Computed values

trigonal ordered Ti0.5Zr0.5SSe in P3m1, #156 / PET-OMat-S+D3(BJ) (machine-learned potential) (remark: without LO-TO splitting) / highest zone-center phonon: 338 cm⁻¹
Sc2AgCuCl8 in P-4 / SevenNet-l3i5 (machine-learned potential) (remark: without LO-TO splitting) / highest zone-center phonon: 359 cm⁻¹
MgTiAgTl in F-43m / PET-OMat-S (machine-learned potential) (remark: without LO-TO splitting) / highest zone-center phonon: 209 cm⁻¹
trigonal lanthanum lutetium oxide in P-3m1, #164 / MACE-MPA-0+D3(BJ) (machine-learned potential) (remark: without LO-TO splitting) / highest zone-center phonon: 531 cm⁻¹
rhombohedral Gd2SeP in R-3m, #166 / SevenNet-l3i5 (machine-learned potential) (remark: without LO-TO splitting) / highest zone-center phonon: 260 cm⁻¹
hexagonal BiBaHg in P-6m2, #187 / PBEsol (remark: without LO-TO splitting) / highest zone-center phonon: 106 cm⁻¹
orthorhombic NbZrSi2 in Pmmm, #47 / PET-OMat-S (machine-learned potential) (remark: without LO-TO splitting) / highest zone-center phonon: 389 cm⁻¹
cubic ordered SrTe0.75Se0.25 in Pm-3m, #221 / MACE-MPA-0 (machine-learned potential) (remark: without LO-TO splitting) / highest zone-center phonon: 128 cm⁻¹
orthorhombic Ga3PAs2 in Imm2, #44, uniaxial [001] strain of -1.5% / GFN1-xTB (tight binding) (remark: without LO-TO splitting) / highest zone-center phonon: 310 cm⁻¹
orthorhombic Nb2TaP3 in Fdd2, #43 / PET-OMAD-S (machine-learned potential) (remark: without LO-TO splitting) / highest zone-center phonon: 395 cm⁻¹
trigonal Nb2TaTiN4 in P3m1, #156 / PET-MAD-S 1.6 (machine-learned potential) (remark: without LO-TO splitting) / highest zone-center phonon: 688 cm⁻¹
In3La3TlGa2 in P-6 / PET-OMAD-S (machine-learned potential) (remark: without LO-TO splitting) / highest zone-center phonon: 200 cm⁻¹
GaAuSSe, two-dimensional (2D) nanosheet / LDA (remark: without LO-TO splitting) / highest zone-center phonon: 373 cm⁻¹
W2HfSi6 in C2/m / PET-OMat-S (machine-learned potential) (remark: without LO-TO splitting) / highest zone-center phonon: 393 cm⁻¹
monoclinic PtTi2ZrSi4 in Pm, #6 / PET-OMat-S (machine-learned potential) (remark: without LO-TO splitting) / highest zone-center phonon: 428 cm⁻¹
greenockite (cadmium(II) sulfide), biaxially strained by -1% in the (10-10) plane / Stillinger-Weber (force field) (remark: without LO-TO splitting) / highest zone-center phonon: 388 cm⁻¹; vs expt.: CdS (F-43m): highest zone-centre phonon 246 cm⁻¹ (film, 4.1 nm, 100 K, in situ resonant Raman)
cadmium(II) iodide, two-dimensional (2D) nanosheet, under an in-plane biaxial strain of -1.5% / PBEsol+D3 (remark: without LO-TO splitting) / highest zone-center phonon: 167 cm⁻¹
hexagonal ScTaS2 in P-6m2, #187 / PBEsol (remark: without LO-TO splitting) / highest zone-center phonon: 427 cm⁻¹
SrSc2HfO6 in R32 / MACE-MPA-0 (machine-learned potential) (remark: without LO-TO splitting) / highest zone-center phonon: 711 cm⁻¹
tetragonal GeSi5 in I-4m2, #119 / LDA (remark: without LO-TO splitting) / highest zone-center phonon: 498 cm⁻¹
marcasite-type ruthenium diarsenide in Pnnm, #58, +2.4% (001) biaxial strain, out-of-plane dimension fixed / MACE-MPA-0 (machine-learned potential) (remark: without LO-TO splitting) / highest zone-center phonon: 230 cm⁻¹
trigonal Cd5MgS3Se3 in P3m1, #156 / PET-MAD-S 1.6 (machine-learned potential) (remark: without LO-TO splitting) / highest zone-center phonon: 326 cm⁻¹
wurtzite gallium(III) nitride / PET-MAD-S 1.6 (machine-learned potential) (remark: without LO-TO splitting) / highest zone-center phonon: 682 cm⁻¹; vs expt.: highest zone-centre phonon 692 cm⁻¹ (300 K, inelastic x-ray scattering)
cubic Fe4HfY in F-43m, #216 / PET-OMat-S (machine-learned potential) (remark: without LO-TO splitting) / highest zone-center phonon: 299 cm⁻¹